Computed values

According to DFT (r2SCAN), ScF3 (Pm-3m, #221) has a cohesive energy of 5.92 eV per atom. Experiment gives ScF3 (Pm-3m) a cohesive energy of 5.86 eV per atom (heats of formation).
At the PBE0 level, MnYO3 (P63cm, #185) shows a magnetic moment of 0.27 μB/atom. Experimentally, MnYO3 (hexagonal, P63cm) has a saturation moment per atom of 0.04 μB (in a saturating field, average per Mn over oxygen-deficient strained film on Al2O3 with coexisting ferromagnetic and antiferromagnetic regions, SQUID magnetometry).
According to revPBE+D3, Ba3MgSb2O9 (P63/mmc) has an electronic permittivity of 3.98.
According to HSEsol, Nb2Rb3AsSe11 (Cc, #9) has a lattice constant a of 14.995 Å, a lattice constant b of 13.402 Å, a lattice constant c of 9.959 Å and a cell angle β of 98.95 degrees.
According to PBE0, LiNO3 (R-3c, #167) has a lattice constant a of 4.694 Å and a lattice constant c of 15.251 Å. Measurements on LiNO3 (R-3c) find a = 4.68, c = 15.23 Å (G0_1 type).
According to PET-MAD (a learned potential that was trained on r2SCAN), at its own relaxed structure and not DFT's, FeB-type PtY has a formation energy of -1.36 eV/atom. When it is measured, the formation enthalpy is -208 kJ/mol, or -1.078 eV/atom (powder, direct synthesis calorimetry at 1473 K).
At the r2SCAN0 level, hcp Co (P63/mmc, #194) shows a spin moment of Co of 2.37 μB. As measured, Co (P63/mmc) has an ordered moment of 1.71 μB (powder, for Co).
At the revPBE+D3 level, spinel-type K2HgC4N4 shows a formation energy of 0.05 eV/atom. Measurements on it find a formation enthalpy of -32.2 kJ/mol, or -0.0303 eV/atom.
At the vdW-DF3-opt2 level, Al14Ca12O33 (I-4, #82) shows a formation energy of -3.23 eV/atom. Measurements on Al14Ca12O33 (I-43d) find a formation enthalpy of -19374 kJ/mol, or -3.4034 eV/atom (298 K).
According to r2SCAN, corrected for spin-orbit coupling, foordite (Nb2SnO6) has a formation energy of -2.58 eV/atom.
According to vdW-DF2, Mn3B4 (Immm, #71) has a lattice constant a of 2.977 Å, a lattice constant b of 3.064 Å and a lattice constant c of 12.763 Å. When it is measured, a = 2.96, b = 3.032, c = 12.86 Å (diffraction, on the paper's own axes).
According to BLYP, 211 MAX phase AlNb2C has a lattice constant a of 3.168 Å and a lattice constant c of 13.982 Å. When it is measured, a = 3.1, c = 13.8 Å (MAX phase).
At the rVV10 level, zircon-type VErO4 shows an elastic constant C33 of 304 GPa, an elastic constant C44 of 46.1 GPa and an elastic constant C66 of 19.1 GPa. Experiment gives it a C33 of 313 GPa (Brillouin scattering), a C44 of 50.1 GPa (Brillouin scattering) and a C66 of 17.7 GPa (Brillouin scattering).
According to DFT (r2SCAN), CdCl2-type NiI2 (R-3m) has a volume of 31.1 Å³/atom.
According to revPBE, Fe3Y (R-3m, #166) has a volume of 15.7 Å³/atom.
According to MACE-MPA-0 (a learned potential that was trained on PBE), at its own relaxed structure and not DFT's, KCN (Pmmn, #59) has a volume of 23.1 Å³/atom.